Calculated properties

compound & symmetry & system & experimental value & theory & result \\
\hline
Sr2CaGeO & P4/mmm & - & - & SG4 & volume 23.7 Å³/atom \\
germanium diselenide & I$\bar{4}$2d & keeping the GeS$_{2}$ lattice & unstrained GeSe2 (P21/c): band gap = 2.5 eV (crystalline) & r2SCAN0 & calculated smallest direct gap 2.719 eV \\
powellite (calcium molybdate) & - & (001) biaxial strain, ε = -1% & unstrained CaMoO4 (I41/a): band gap = 4.76 eV (single crystal, optical absorption edge) & SCAN & calculated band gap 3.75 eV \\
PdTaGe & P6$_{3}$mc & - & - & PET-MAD-S 1.6 (machine-learned potential) & shear modulus (Hill average) 38.11 GPa; Young's modulus (Hill average) 106.2 GPa; elastic constant C11 234.3 GPa; elastic constant C12 155.2 GPa; elastic constant C13 143.9 GPa; elastic constant C33 169.2 GPa \\
TaZr$_{2}$N$_{3}$ & Immm & keeping the Zr$_{2}$VN$_{3}$ lattice & - & DFT-HSE06 & calculated band gap 0.00 eV \\
In$_{4}$S$_{3}$SeTe$_{2}$ & R3m & keeping the Sb$_{4}$S$_{3}$SeTe$_{2}$ lattice & - & HSE06+D3(BJ) & calculated band gap 0.00 eV \\
BeMgGe2As4 & I-42m & - & - & PET-OMat-S (machine-learned potential) & shear modulus (Hill average) 32.78 GPa; Young's modulus (Hill average) 82.81 GPa; elastic constant C11 93.21 GPa; elastic constant C12 39.99 GPa; elastic constant C13 44.48 GPa; elastic constant C33 80.59 GPa \\
ZnCd$_{2}$Se$_{3}$ & I$\bar{4}$m2 & - & ZnCd2Se3 (alloy, P63mc): band gap = 1.99 eV (295 K, photoluminescence) & MS2 & calculated smallest direct gap 1.027 eV \\